Calculated properties

Q: What does HSE give for cubic Laves phase NbCo2 (uniaxial strain ∥ [111]: +3%)?
A: The DOS within ~0.2 eV of EF is 0.899 states/eV per atom, the E_strain is 8.190 meV per atom and the uniaxial stress (tension positive) is 6.989 GPa.

Q: What does r²SCAN give for RbCsI2S6 (Pm) (remark: doubtful)?
A: The hole eff. mass (directional harmonic avg.) is 1.115 m_0.

Task: estimate the GGA-PBEsol result for Zn4SeS2Te (I-4) (+2% biaxial strain in the (100) plane, other dimensions held).
Answer: E_strain 7.614 meV per atom and mean biaxial stress (tension positive) 2.662 GPa

Task: estimate the TPSS result for yttrium dialuminide (P6/mmm) (biaxial ε∥ = +2%, (0001) plane).
Answer: mean atomic volume 21 Å³/atom

Experiment gives Li3VO4 (Pmn21) a volume of 10.65 Å³/atom (diffraction).
Q: What does LDA+U give for Li3VO4 (P-43m)?
A: The mean atomic volume is 10 Å³/atom.

Q: What does optB88-vdW give for IrOI2 (Immm) (remark: without LO-TO splitting)?
A: The top zone-centre optical mode is 774 cm^-1.

Q: What does GGA-PBEsol give for TlFeB2O6 (R-3) (remark: not the ground state)?
A: The lowest zone-center optical phonon frequency (negative if imaginary) is 135.7 cm^-1.

Q: What does HSE give for Sc2SeTe (R-3m) (remark: doubtful: it includes the strain energy of another functional's geometry)?
A: The ΔHf is -1.5 eV atom⁻¹.